| crystal | space group | system | method | result | experimental value |
|---|---|---|---|---|---|
| AgPd2AuSn2 | P-3m1 | - | DFT-PBEsol | unit-cell edge length a 4.654 Å; length of lattice vector c 5.632 Å; calculated density 11.87 g/cc; mean NN distance 2.731 Å; shortest interatomic distance d_min 2.688 Å | - |
| PdSeS | Pca21 | Te substituting for Se, 1 in 8 | DFT-PBEsol | unit-cell edge length a 5.618 Å; b lattice parameter 7.596 Å; length of lattice vector c 5.725 Å; mean dopant-site bond length (CN = 3) 2.521 Å; atomic volume change ΔΩ/Ω_0 1.517 % | - |
| Y3Al2 | P4_2/mnm | - | DFT-PBE | unit-cell edge length a 8.245 Å; length of lattice vector c 7.630 Å; calculated density 4.107 g/cc; mean NN distance 3.006 Å; shortest interatomic distance d_min 2.769 Å | a = 8.239, c = 7.648 Å; Y3Al2 (phase not stated): density = 4.101 g/cm³ (X-ray density) |
| InAlTe3 | Cm | - | PBE+D3(BJ) | unit-cell edge length a 7.161 Å; b lattice parameter 4.109 Å; length of lattice vector c 9.866 Å; calculated density 6.002 g/cc; mean NN distance 2.772 Å; interaxial angle β in the conventional cell 90.14 deg | - |
| K2BiNbO6 | Fm-3m | Zr substituting for Bi, on 1 of 4 sublattice sites | DFT (r2SCAN) | unit-cell edge length a 8.164 Å; mean dopant-site bond length (CN = 6) 2.106 Å; atomic volume change ΔΩ/Ω_0 0.200 % | - |
| ZrGeO4 | Cmmm | - | DFT-PBEsol | unit-cell edge length a 6.537 Å; b lattice parameter 6.678 Å; length of lattice vector c 3.060 Å | - |
| FeCo2NiB2 | Cm | - | DFT-PBEsol | unit-cell edge length a 6.931 Å; b lattice parameter 4.175 Å; length of lattice vector c 4.937 Å | - |
| Pb2ZrTiO6 | Pmm2 | N substituting for O (next to 2 Zr), 16.7% N | DFT-PBE | unit-cell edge length a 4.134 Å; b lattice parameter 8.004 Å; mean dopant-site bond length (CN = 2) 2.121 Å | - |